Computed values

crystal & space group & system & theory & remark & result & experimental value \\
\hline
magnesium sesquicarbide & #12 & - & HSE06 & - & volume per atom 11 Å^3/atom & - \\
YSi$_{2}$TaO$_{8}$ & #119 & - & HSE06 & - & average electron effective mass 1.94 mₑ & - \\
Ge$_{3}$SSe$_{5}$ & #156 & - & r2SCAN+rVV10 & - & formation enthalpy -0.2 eV per atom & - \\
Sr2TlIO6 & R3 & - & r²SCAN & - & formation enthalpy -1.7 eV per atom & - \\
TiVW2 & P4/mmm & - & PBEsol+DMFT & - & maximum dynamically screened moment of a d shell in the paramagnetic state 0.175 μB; largest instantaneous d-electron local moment 1.770 μB; quasi-particle mass in units of the bare band mass 1.095 & - \\
Zr$_{5}$Cd & #123 & - & PET-MAD-S 1.6 (machine-learned potential) & - & frequency of the lowest Γ-point optical mode (negative values denote imaginary frequencies) 62.68 cm⁻¹ & - \\
KTlI$_{2}$ & #160 & uniaxial strain ε = +4.5% along [11$\bar{2}$0] & SG4 & - & frequency of the lowest Γ-point optical mode (negative values denote imaginary frequencies) 37.70 cm⁻¹; average electronic part of the relative permittivity 4.029; direction-averaged n(0) 2.007 & - \\
Ir$_{3}$PtCu$_{4}$ & #123 & - & r²SCAN & - & calculated band-gap energy 0.0 eV & - \\
Ge3ScGaTe6 & R3m & - & r2SCAN+SOC & - & average DOS within approximately ±0.4 eV of the Fermi level 0.305 states/eV per atom & - \\
AuIn$_{2}$ & #123 & lattice fixed to that of PdIn$_{2}$ & LAK & - & average DOS within approximately ±0.2 eV of the Fermi level 0.317 states/eV per atom & - \\
HfPd & Cmcm & - & r²SCAN & - & lattice constant a 3.296 Å; unit-cell parameter b 10.31 Å; c-axis length 4.351 Å; calculated density 12.80 g cm⁻³; ⟨d$_{NN}$⟩ 2.770 Å & a = 3.33, b = 10.34, c = 4.29 Å (polycrystal, Rietveld refinement, on the paper's own axes) \\
SrRuP & #129 & biaxial ε$_{∥}$ = -2.4%, (001) plane & SevenNet-0 (machine-learned potential) & without LO-TO splitting & highest optical phonon frequency at Γ 355 cm⁻¹ & - \\
TiMo$_{3}$ & #71 & - & PBEsol & without LO-TO splitting & highest optical phonon frequency at Γ 304 cm⁻¹ & - \\
HgCd3STe3 & P3m1 & - & r²SCAN & - & frequency of the lowest Γ-point optical mode (negative values denote imaginary frequencies) 19.21 cm⁻¹ & - \\
InGeSbSe$_{4}$ & #160 & - & r2SCAN+rVV10 & - & lattice constant a 3.974 Å; c-axis length 38.82 Å; calculated density 5.864 g cm⁻³; ⟨d$_{NN}$⟩ 2.716 Å; min. In–1NN distance 2.685 Å; first-shell In bond distance (max.) 2.865 Å & - \\
TaW$_{2}$Mo & #71 & at 8 gigapascals & HSE06 & - & volume per atom 16 Å^3/atom & - \\
KCaI3 & R-3 & - & r2SCAN+rVV10 & doubtful & average electron effective mass 0.32 mₑ & - \\
Rb$_{2}$HfIBr$_{5}$ & #107 & [110], [001] shear strain component = +2.25% & r2SCAN0 & - & calculated band-gap energy 4.7 eV & - \\
NbCo2Zn & Fm-3m & +2.4% biaxial strain in the (001) plane, other dimensions held & HSE06 & doubtful & strain energy E$_{s}$ 15.61 meV atom⁻¹; average in-plane normal stress (+ tensile, − compressive) 7.134 GPa & - \\
ordered Mo$_{0.25}$W$_{0.75}$O$_{3}$ & #6 & - & HSE06 & - & formation enthalpy -2.1 eV per atom & - \\
Ti$_{3}$Rh$_{2}$CoAl$_{3}$ & #189 & - & PBEsol & - & volume per atom 14 Å^3/atom & - \\
LaAuAl6 & P4/mmm & - & PBEsol & - & average DOS within approximately ±0.2 eV of the Fermi level 0.292 states/eV per atom; modulus of rigidity (Hill average) 41.79 GPa; E$_{VRH}$ 107.8 GPa; elastic modulus C$_{11}$ 125.6 GPa; elastic modulus C$_{12}$ 52.73 GPa; elastic modulus C$_{13}$ 69.85 GPa & - \\
L12 Ni$_{3}$Sn & #221 & (001)-plane biaxial strain: +3%, cell clamped out of plane & HSE06 & - & calculated band-gap energy 0.0 eV & unstrained Ni3Sn (P63/mmc): band gap 0 eV (metallic, no gap) \\
NaAgF$_{2}$ & #11 & - & r²SCAN & without LO-TO splitting & highest optical phonon frequency at Γ 309 cm⁻¹ & - \\